Simulation summary

According to r2SCAN+rVV10, orthorhombic Pb2Ga2S5 (space group Pbca) has a K0 of 42 GPa. At the r²SCAN level, Zr2CSb (space group P63/mmc) shows a K0 of 143 GPa. At the r²SCAN level, cubic ZrAl3 shows a K0 of 111 GPa. At the r²SCAN level, monoclinic YMg3Rh (space group P21/m) shows a K0 of 56 GPa. According to r2SCAN+U, monoclinic SrCu(SO3)2 (space group C2/c) has a K0 of 54 GPa. At the r2SCAN+rVV10 level, orthorhombic Dy3SnSe2 (space group Immm) shows a K0 of 75 GPa. According to r²SCAN, monoclinic Pd2InAs (space group P21/c) has a K0 of 116 GPa. According to r²SCAN, monoclinic Sc4Ni2InSi4 (space group C2/m) has a K0 of 117 GPa. At the r²SCAN level, L12 PdCu3 (space group Pm-3m) shows a K0 of 169 GPa. At the r2SCAN+rVV10 level, RbCeCuSe3 (space group Cmcm) shows a K0 of 32 GPa. At the r2SCAN+U level, monoclinic MgTi2O4 (space group Cc) shows a K0 of 163 GPa. According to r²SCAN, half-Heusler GdPdBi has a K0 of 84 GPa. At the r²SCAN level, orthorhombic HfCoBe (space group Pnma) shows a K0 of 161 GPa. At the r2SCAN+rVV10 level, chalcopyrite LiAlTe2 shows a K0 of 32 GPa. At the r²SCAN level, orthorhombic Cu3TaSe2S2 (space group Cmm2) shows a K0 of 41 GPa. At the r²SCAN level, trigonal Ti6O2N (space group P-31m) shows a K0 of 204 GPa. At the r²SCAN level, ZrFe3Si2 (space group C2/m) shows a K0 of 156 GPa. According to r2SCAN+rVV10, rhombohedral SnS2 (space group R-3m) has a K0 of 36 GPa. In experiments on SnS2 (berndtite, P-3m1), the bulk modulus is 29 GPa (single crystal, isothermal, linear P-V fit to 5 GPa, static compression). According to r²SCAN, orthorhombic KY2CuS4 (space group Cmcm) has a K0 of 58 GPa. According to r2SCAN+rVV10, sodalite-type Ca4Al6O13 has a K0 of 103 GPa. At the r²SCAN level, monoclinic Na3GeTaSi3O12 (space group Cc) shows a K0 of 123 GPa. At the r²SCAN level, CdCo2O4 (space group Fd-3m) shows a K0 of 210 GPa. According to r2SCAN+U, orthorhombic Fe11TiO16 (space group Pnnm) has a K0 of 184 GPa. According to r2SCAN+rVV10, rhombohedral Cs3Ag3As2 (space group R-3m) has a K0 of 24 GPa. At the r²SCAN level, orthorhombic Sc3Cu4Ge4 (space group Immm) shows a K0 of 118 GPa. According to r²SCAN, Rh6Sn4B (space group P63/mmc) has a K0 of 163 GPa. According to r²SCAN, monoclinic MgGeO3 (space group P21/c) has a K0 of 119 GPa. Experiment gives MgGeO3 (R-3) a bulk modulus of 180 GPa (single crystal, high-pressure single-crystal X-ray diffraction). At the r2SCAN+rVV10 level, O'-form P2O5 shows a K0 of 49 GPa. In experiments on P2O5 (amorphous), the bulk modulus is 24.8 GPa (293 K). At the r²SCAN level, Ca5Al9 (space group R-3m) shows a K0 of 53 GPa. According to r²SCAN, hexagonal RaAl2O4 (space group P6322) has a K0 of 93 GPa. At the r2SCAN+U level, monoclinic NiTeO4 (space group P2/c) shows a K0 of 165 GPa. According to r²SCAN, Mg8In (space group C2/m) has a K0 of 41 GPa.